First-principles data

SrCa5P3At3 (Cm), at 6 GPa
functional: DFT-r2SCAN
remark: without LO-TO splitting
highest-frequency Γ mode without LO–TO splitting: 310 cm⁻¹

Ga5N2As3 (R3m)
functional: DFT-PBEsol
remark: without LO-TO splitting
highest-frequency Γ mode without LO–TO splitting: 602 cm⁻¹

F₂La₂OSe (#166)
functional: DFT-PBEsol
remark: without LO-TO splitting
highest-frequency Γ mode without LO–TO splitting: 500 cm⁻¹

CdCsI₆Sc (#149)
functional: DFT-HSE06
remark: without LO-TO splitting
highest-frequency Γ mode without LO–TO splitting: 220 cm⁻¹

HfAgGa (P-6m2)
functional: DFT-PBEsol
remark: without LO-TO splitting
highest-frequency Γ mode without LO–TO splitting: 224 cm⁻¹

LaAu2GeSi (I4mm)
functional: DFT-r2SCAN
remark: without LO-TO splitting
highest-frequency Γ mode without LO–TO splitting: 346 cm⁻¹

As₅Ga₈PSb₂ (#160)
functional: PET-OMAD-S+D3(BJ) (machine-learned potential)
remark: without LO-TO splitting
highest-frequency Γ mode without LO–TO splitting: 361 cm⁻¹

H₆NaRuY (#216)
functional: N12
remark: without LO-TO splitting
highest-frequency Γ mode without LO–TO splitting: 1827 cm⁻¹

HfS₂ (#61)
functional: DFT-PBEsol
remark: without LO-TO splitting
highest-frequency Γ mode without LO–TO splitting: 392 cm⁻¹
lab value: HfS2 (P-3m1): highest zone-centre phonon = 338 cm⁻¹ (Raman at room temperature)

Au₂Se₃Si (#36)
functional: HSE06+D3
remark: without LO-TO splitting
highest-frequency Γ mode without LO–TO splitting: 450 cm⁻¹

IrNiPt₂Ta₂Zn₂ (#21), -1.6% biaxial strain in the (001) plane
functional: CHGNet 0.3.0 (machine-learned potential)
remark: without LO-TO splitting
highest-frequency Γ mode without LO–TO splitting: 154 cm⁻¹

C54 Ge₂Ti (#70), +2% biaxial strain in the (100) plane, other dimensions held
functional: DFT-PBEsol
remark: without LO-TO splitting
highest-frequency Γ mode without LO–TO splitting: 284 cm⁻¹

Mg6Hf2ZrIn3 (C2/m), at 6 GPa
functional: DFT-r2SCAN
remark: without LO-TO splitting
highest-frequency Γ mode without LO–TO splitting: 322 cm⁻¹

CuAl2-type CuIn₂
functional: DFT (LDA)
remark: without LO-TO splitting
highest-frequency Γ mode without LO–TO splitting: 177 cm⁻¹

Rb4Na2PAs (P-6m2), on the lattice of K4Na2PAs
functional: DFT-HSE06
remark: without LO-TO splitting
highest-frequency Γ mode without LO–TO splitting: 186 cm⁻¹

BeHg₃Te₄ (#115)
functional: PBEsol+D3(BJ)
remark: without LO-TO splitting
highest-frequency Γ mode without LO–TO splitting: 427 cm⁻¹

Cl₄Fr₂Ge (#139)
functional: DFT-HSE06
remark: without LO-TO splitting
highest-frequency Γ mode without LO–TO splitting: 183 cm⁻¹

Pd₂Zr (#139), on the lattice of TiPd2
functional: DFT-HSE06
remark: without LO-TO splitting
highest-frequency Γ mode without LO–TO splitting: 211 cm⁻¹

Ba₂OP₂Pb₂ (#139)
functional: DFT-PBEsol
remark: without LO-TO splitting
highest-frequency Γ mode without LO–TO splitting: 206 cm⁻¹

CaCuFTe (#129), -1.5% biaxial strain in the (001) plane
functional: DFT-PBEsol
remark: without LO-TO splitting
highest-frequency Γ mode without LO–TO splitting: 300 cm⁻¹

MgY2GeO6 (R-3)
functional: DFT-r2SCAN
remark: without LO-TO splitting
highest-frequency Γ mode without LO–TO splitting: 735 cm⁻¹

Ga₃Ru₂ (#139), -0.75% uniaxial strain along [100]
functional: MACE-MPA-0 (machine-learned potential)
remark: without LO-TO splitting
highest-frequency Γ mode without LO–TO splitting: 212 cm⁻¹

In3P2 (R-3m), on the lattice of In3As2
functional: DFT-PBEsol
remark: without LO-TO splitting
highest-frequency Γ mode without LO–TO splitting: 190 cm⁻¹

Hf₂N₃Y (#164), +2% uniaxial strain along [0001]
functional: DFT-r2SCAN
remark: without LO-TO splitting
highest-frequency Γ mode without LO–TO splitting: 516 cm⁻¹

B11 TiAu (P4/nmm), +2.4% uniaxial strain along [001]
functional: DFT-PBEsol
remark: without LO-TO splitting
highest-frequency Γ mode without LO–TO splitting: 285 cm⁻¹

As₃PSi₂Zn₂ (#5), +3% biaxial strain in the (001) plane, other dimensions held
functional: DFT-r2SCAN
remark: without LO-TO splitting
highest-frequency Γ mode without LO–TO splitting: 411 cm⁻¹

Ru₃W (#123)
functional: rev-vdW-DF2
remark: without LO-TO splitting
highest-frequency Γ mode without LO–TO splitting: 210 cm⁻¹

NSeTiZr (#187)
functional: DFT-PBEsol
remark: without LO-TO splitting
highest-frequency Γ mode without LO–TO splitting: 539 cm⁻¹

Li₂O₄Rb₂Th (#12)
functional: SevenNet-l3i5 (machine-learned potential)
remark: without LO-TO splitting
highest-frequency Γ mode without LO–TO splitting: 545 cm⁻¹

AuNiPdSn₂ (#156), +1% biaxial strain in the (10-10) plane, other dimensions held
functional: MACE-MPA-0 (machine-learned potential)
remark: without LO-TO splitting
highest-frequency Γ mode without LO–TO splitting: 186 cm⁻¹

MgCd2ZnO4 (Amm2)
functional: DFT-r2SCAN
remark: without LO-TO splitting
highest-frequency Γ mode without LO–TO splitting: 518 cm⁻¹

H4SnP2F2 (C2/m), -3% biaxial strain in the (001) plane
functional: PET-OMAD-S+D3(BJ) (machine-learned potential)
remark: without LO-TO splitting
highest-frequency Γ mode without LO–TO splitting: 2411 cm⁻¹